Calculated properties

crystal & symmetry & system & expt. & theory & volume [Å³ per atom] \\
\hline
Pb4STe3 & R-3m & - & - & PET-OMat-S (machine-learned potential) & 33.2 \\
AgCsS$_3$ & C2/c, no. 15 & +1% biaxial strain in the (001) plane & - & HSE06 & 31.2 \\
Cd$_6$S$_3$Se$_4$Sn & Cm, no. 8 & -1% biaxial strain in the (001) plane & - & PBEsol & 21.5 \\
Cu$_3$Pd$_4$Sn$_2$ & C2/m, no. 12 & -2% biaxial strain in the (100) plane & - & PBEsol & 14.4 \\
cubic titanium disulfide & Fd$\bar{3}$m, no. 227 & - & TiS2 (C2/m): volume = 39.12 Å³/atom (diffraction) & AM05 & 18.8 \\
BaSr2O3 & C2/c & - & - & PBEsol & 18.1 \\
C$_4$TaTi$_2$W & C2/m, no. 12 & - & - & HSE06 & 10.3 \\
LaYO3 & R3 & - & - & SevenNet-l3i5+D3(BJ) (machine-learned potential) & 15.9 \\